Task: estimate the DFT-HSE06 result for SnCdNa₂Se₄ in I4̄.
Answer: calculated band gap 2.31 eV

Task: estimate the r2SCAN-L result for Ga5Al3N5As3 in Pm.
Answer: calculated band gap 0.00 eV

Q: What does mBJ give for Ca3SiO in Imma (+2% uniaxial strain along [100])?
A: The calculated band gap is 0.42 eV.
When unstrained Ca3SiO (Imma) is measured, the band gap is 0.87 eV (powder, diffuse reflectance).

Q: What does TASK give for Pt₂Si₃ in P6₃/mmc (at 8 GPa)?
A: The calculated band gap is 0.00 eV.

Q: What does MN15-L give for SbGaF₆ in R3̄?
A: The calculated band gap is 4.08 eV.

Q: What does HSE06+D3(BJ) give for Sc₂CI₂ in P3̄m1?
A: The calculated band gap is 0.56 eV.

Task: estimate the DFT-HSE06 result for CaTi2O5 in P-1 (on the lattice of CaGe2O5).
Answer: calculated band gap 4.61 eV

Q: What does HSE03 give for Zr₄TiHfSi₄ in P4/m?
A: The calculated band gap is 0.00 eV.

Task: estimate the TASK result for NaRbCsAs in P6₃mc.
Answer: calculated band gap 1.87 eV

Task: estimate the DFT-HSE06 result for SnHgNa₂SSe₃ in Cm.
Answer: calculated band gap 1.35 eV

Task: estimate the DFT-r2SCAN result for SnPb₃S₄ in Pmn2₁.
Answer: calculated band gap 0.61 eV

Q: What does B3PW91 give for IrSc₃O₆ in R3̄?
A: The calculated band gap is 4.10 eV.